Compound	Space group	System	Method	Remark	Result	experimental value
AgTiGe	-	(10-10) film, ≈12-Å-thick layer, indices in the ordered crystal's lattice basis	WC	-	calculated band gap Eg 0.00 eV	-
B2 NiMn	Pm-3m	-	PBE	-	net magnetization 2.21 μB/atom	-
Mg3P2	P-3m1	(0001) surface, 13.0 Å film	LAK	-	E_vac − E_CBM 1.67 eV	-
MnCo3 (110)	Pmmm	8.1 Å thick film	r²SCAN	-	net magnetization 2.26 μB/atom	-
ordered InGa0.5Al0.5O3	Cm	-	PBE+D3	-	heat of formation -1.89 eV/atom	-
ordered In0.5Al0.5As0.5P0.5 (11-20)	P3m1	4.1 Å thick film	PBEsol	-	E_vac − E_VBM 5.55 eV	-
ordered Si0.5Ge0.375Sn0.125	P3m1	-	AM05	-	N(E) within ~0.4 eV of EF 0.082 states/eV per atom	-
In2TeSe	P3m1	sheet, 2 layers	rev-vdW-DF2	-	E_vac − E_CBM 4.66 eV	-
ordered Mg0.5Zn0.5S0.25Te0.75	Cm	-	PET-OMAD-S (machine-learned potential)	-	mean atomic volume 27.8 Å³ per atom	-
Bi2Se	P-3m1	neutral missing selenium atom (v_Se) (6-fold site), 36-atom supercell	r²SCAN	doubtful	N(E) within ~0.4 eV of EF 0.382 states/eV per atom	-
Ag	-	-	SCC-DFTB (tight binding)	-	mean atomic volume 19.3 Å³ per atom	volume = 17.05 Å³/atom (293 K, diffraction)
Ga3AlAs3Sb	Pmm2	-	LDA	-	calculated largest gap near EF 0.285 eV; calculated energy gap between occupied and unoccupied states 0.285 eV	-